Crystal; Space group; System; Theory; Remark; Result; measured
cubic rubidium hexafluorotitanate; -; -; r²SCAN+rVV10; -; "crystallographic density D_x 3.66 g/cm3; decomposition energy ΔE_d (compound minus competing phases) 28 meV/atom; E_coh 4.88 eV atom⁻¹"; Rb2TiF6 (P-3m1): density 3.6 g/cm³
Cs2TlCrCl6; Fm-3m; -; r²SCAN+U+rVV10; -; theoretical smallest direct band-gap energy E_g,dir 2.47 eV; -
Ti5ZnSb3; P63/mcm; -; DFT-PBE; -; formation energy per atom -0.52 eV atom⁻¹; -
Au3TeBr; P21/m; -; r²SCAN+rVV10; -; formation energy per atom 0.00 eV atom⁻¹; -
Rb3NiO2(O2)2; P-1; -; DFT-HSE06; -; HSE06 band gap 2.26 eV; -
Hf2Fe3Si; P63/mmc; -; DFT-r2SCAN; -; formation energy per atom -0.48 eV atom⁻¹; -
NiCrOF5; P1; -; r²SCAN+U; -; magnetic moment 0.00 μ_B/atom; -
BaAgP; P63/mmc; -; HSEsol; -; mean atomic volume 25.2 Å^3/atom; volume 25.76 Å³/atom (diffraction)
Sr3Fe2O5; Immm; -; HSE06+D3; -; mean atomic volume 14.0 Å^3/atom; -
ThCo4Ni4BeSi4; I4/mcm; -; DFT-r2SCAN; the magnetic order is undecided; magnetic moment 0.21 μ_B/atom; -
RbKSiF6; F-43m; -; DFT-r2SCAN; -; theoretical smallest direct band-gap energy E_g,dir 8.39 eV; -
CaMo2B6; R-3m; -; DFT-PBE; -; "crystallographic density D_x 5.52 g/cm3; decomposition energy ΔE_d (compound minus competing phases) 47 meV/atom; E_coh 6.18 eV atom⁻¹; density of states at the Fermi energy 0.12 per eV per atom"; -
Ti2NiPd; Pmmn; -; DFT-r2SCAN; -; magnetic moment 0.16 μ_B/atom; -
MnAu(SO4)2; P-1; -; r²SCAN+U; -; magnetic moment 0.33 μ_B/atom; -
RaAg4Sn2Sb2; I4/mmm; -; r²SCAN+rVV10; -; "crystallographic density D_x 8.32 g/cm3; E_coh 3.18 eV atom⁻¹; density of states at the Fermi energy 0.471 per eV per atom"; -
K2RuNbO6; R-3; -; DFT-r2SCAN; -; mean atomic volume 14.9 Å^3/atom; -
Cs2CdPdBr6; Fm-3m; -; DFT-r2SCAN; -; formation energy per atom -1.26 eV atom⁻¹; -
C15 LaPt2; -; compare: elements; DFT-PBEsol; -; "PBEsol equilibrium volume 19.39 Å^3/atom; PBEsol formation energy -1.072 eV atom⁻¹"; volume 19.63 Å³/atom (diffraction)
CsRbAu2; I-42d; -; DFT-PBE; -; mean atomic volume 66.1 Å^3/atom; -
KAlAs2S5; C2; -; DFT-HSE06; -; theoretical smallest direct band-gap energy E_g,dir 3.46 eV; -
Zn3CrS4; P-43m; -; DFT-r2SCAN; the magnetic order is undecided; "maximum local magnetic moment 3.26 μB; J_s 0.29 T; magnitude of the spin polarization at the Fermi level 100 %; E(lowest non-FM order) − E(FM) 1 meV per magnetic atom"; -
triclinic magnesium pyroborate; -; -; DD-r²SCANH; -; DD-r²SCANH direct–fundamental gap difference E_g,dir − E_g 0.10 eV; -
MgScO(BO3); Cm; -; DFT-PBE; -; magnetic moment 0.00 μ_B/atom; -
CsCr3S5; C2/m; -; DFT-PBE; -; theoretical smallest direct band-gap energy E_g,dir 0.77 eV; -